Computed values

crystal, symmetry, system, lab value, method, remark, result
rubidium yttrium molybdenum oxide (RbYMo2O6), P4/mmm, -, -, GGA-PBEsol, -, electronic density of states at the Fermi level N(EF) 0.372 states/eV per atom
cubic In2Ge2O7, -, +1% biaxial strain in the (110) plane, -, GGA-PBE, -, me* 0.16 m₀
Pb2SeTe, P3m1, -, -, GGA-PBE, -, theoretical density 6.297 g/cm^3; average nearest-neighbor distance ⟨dNN⟩ 3.024 Å; lattice constant a 5.369 Å; c-axis lattice parameter 6.560 Å; average nearest-neighbor distance at the 4-coordinate Pb site 3.094 Å
Sr2AlMnO5F, Pmmm, -, -, GGA-PBEsol, not the ground state, ΘD (elastic) 680.2 K
Ge4SSe3, Pm, +0.5% uniaxial strain along [001], -, rev-vdW-DF2, -, lattice constant a 4.362 Å; lattice parameter b 3.841 Å; c-axis lattice parameter 10.94 Å; theoretical density 5.070 g/cm^3; average nearest-neighbor distance ⟨dNN⟩ 2.544 Å; shortest center-to-vertex distance in the Se coordination polyhedron 2.586 Å
copper zinc hydride (CuZnH3), Pm-3m, -, -, GGA-PBEsol, -, electronic density of states at the Fermi level N(EF) 0.226 states/eV per atom
B-Nb2O5, C2/c, -, volume 11.91 Å³/atom (diffraction), PBE+D3(BJ), -, volume per atom 12 Å³/atom
FePI, Pmn2_1, -1% uniaxial strain along [010], -, GW (G0W0 from PBE), -, computed Eg^dir 0.876 eV
gallium indium nitride (GaIn3N4), P-43m, -, -, PBE0, -, computed electronic band gap 1.7 eV
Sr2MoO4, I4/mmm, on the lattice of Sr2MnO4, -, PBE+U, -, D(E) averaged from about 0.4 eV below to about 0.4 eV above EF 0.286 states/eV per atom
tungsten molybdenum silicide (WMoSi4), P2, "-2.4% biaxial strain in the (001) plane, other dimensions held", -, RPBE, -, computed electronic band gap 0.0 eV
spinel CdY2S4, Fd-3m, -, -, GGA-PBEsol, doubtful, static dielectric constant ε0 14
Cs2CaH2Cl2, P4/mmm, -, -, PBE+D4, -, computed Eg^dir 3.907 eV
Na3AuBr4, I4/mmm, -, -, PET-OMAD-S (machine-learned potential), -, volume per atom 25 Å³/atom
In6SbAs2P3, P31m, +2% biaxial strain in the (0001) plane, -, r²SCAN, -, computed Eg^dir 0.173 eV
Rh3Cu3Al2, R-3m, -, -, GGA-PBE, -, lattice constant a 4.256 Å; c-axis lattice parameter 20.87 Å; theoretical density 8.419 g/cm^3; average nearest-neighbor distance ⟨dNN⟩ 2.531 Å; shortest center-to-vertex distance in the Rh coordination polyhedron 2.458 Å; largest Rh–ligand distance in the first coordination shell 3.195 Å